DFT results

PH$_3$S [R3m, #160]
functional: r²SCAN+D4
volume: 13.1 Å³ per atom

WMoNi$_6$ [P4/mmm, #123]
functional: r2SCAN
volume: 11.6 Å³ per atom

spinel ZnCo$_2$S$_4$
functional: r2SCAN
energy of formation: -0.65 eV per atom

SiS$_2$ [P4$_1$2$_1$2, #92]
functional: rev-vdW-DF2
volume: 21.5 Å³ per atom
measured: SiS2 (I-42d): volume 21.34 Å³/atom (diffraction)

NaNO$_3$ [Pnma, #62]
functional: r²SCAN+rVV10
net moment: 0.00 μB per atom

Zr$_2$Ta$_3$B$_3$N$_2$ [Cmcm, #63]
functional: PBE
density: 11.16 g/cm³
cohesive energy: 7.78 eV/atom
states at Fermi level: 0.24 per eV per atom

Li$_2$V$_5$O$_{12}$ [P1, #1]
functional: r²SCAN+U
density: 2.91 g/cm³
energy above competing phases: 105 meV/atom

LiAlS$_2$ [I$\bar{4}$2d, #122]
functional: r²SCAN+rVV10
volume: 19.6 Å³ per atom

WOs2Si2 [P-3m1]
functional: r2SCAN
net moment: 0.00 μB per atom

Hf$_2$Ti$_3$Ni$_2$Os$_3$ [Pmma, #51], (0 0 1) surface
functional: RPBE
adsorption energy of O by RPBE: -2.23 eV

BaNi$_3$O$_6$ [C2/m, #12]
functional: r²SCAN+U
volume: 13.0 Å³ per atom

LuCoSi$_2$ [Cmcm, #63]
functional: r2SCAN
energy of formation: -0.70 eV per atom

Ni$_5$Sb [C2/m, #12]
functional: r2SCAN
volume: 11.9 Å³ per atom

BaPa$_2$O$_6$ [P6$_3$/mcm, #193]
functional: r²SCANh
computed least direct gap: 4.82 eV
density: 6.82 g/cm³
energy above competing phases: 99 meV/atom

W$_5$B$_4$ [P$\bar{4}$m2, #115]
functional: r2SCAN
net moment: 0.00 μB per atom

Na$_3$FeO$_2$ [Imm2, #44]
functional: r2SCAN
volume: 17.3 Å³ per atom

Tl2HgTiTe4 [I-42m]
functional: r²SCAN+rVV10
density: 7.64 g/cm³
energy above competing phases: 31 meV/atom
cohesive energy: 3.00 eV/atom

(C$_2$H$_8$N)$_2$(Br$_2$)Br$_2$ [C2/m, #12]
functional: r²SCAN+rVV10
volume: 11.7 Å³ per atom

CaY$_2$ThTe$_6$ [P2$_1$/m, #11]
functional: HSE06
computed least direct gap: 1.75 eV

KMo$_2$Br$_5$F$_2$ [C2, #5]
functional: r2SCAN
net moment: 0.00 μB per atom

CoO(OH) [P21/c]
functional: r²SCAN+U+rVV10
energy of formation: -1.16 eV per atom

CsAgF$_3$ [Pm$\bar{3}$m, #221]
functional: r2SCAN
density: 5.73 g/cm³
energy above competing phases: 10 meV/atom
cohesive energy: 3.31 eV/atom
states at Fermi level: 0.30 per eV per atom

LuReB$_4$ [Cmmm, #65]
functional: r2SCAN
density: 11.18 g/cm³
energy above competing phases: 37 meV/atom
cohesive energy: 6.74 eV/atom
states at Fermi level: 0.30 per eV per atom

CaCu$_3$Al$_4$O$_{12}$ [Im$\bar{3}$, #204]
functional: r2SCAN
volume: 9.0 Å³ per atom

Lu$_2$Si$_2$O$_7$ [C2/m, #12]
functional: HSE06
computed least direct gap: 6.51 eV
density: 6.20 g/cm³
energy above competing phases: -19 meV/atom
measured: optical gap 7.15 eV (10 K, exciton peak in synchrotron VUV luminescence excitation), density 6.23 g/cm³ (thortveitite type, monoclinic)

Na$_3$BS$_3$ [Cc, #9]
functional: PBE
density: 1.82 g/cm³
energy above competing phases: 26 meV/atom
cohesive energy: 3.60 eV/atom

K$_2$SnF$_6$ [P$\bar{3}$m1, #164]
functional: DD-r²SCANH with spin-orbit coupling
excess of the least direct gap over the band gap by DD-r2SCANH: 0.02 eV

LiBi$_3$O$_6$ [P2$_1$/c, #14]
functional: r²SCAN+D4
energy of formation: -1.34 eV per atom

K$_2$GaCl$_5$ [C2/c, #15]
functional: r²SCAN+rVV10
computed band gap: 4.46 eV

Sr$_2$FeAlO$_5$ [P1, #1]
functional: r²SCAN+U
volume: 13.1 Å³ per atom

Na$_2$ErInTe$_4$ [R$\bar{3}$m, #166]
functional: optB86b-vdW
density: 5.72 g/cm³

As$_2$Se$_2$S [Pmn2$_1$, #31]
functional: HSE06+D3
volume: 23.7 Å³ per atom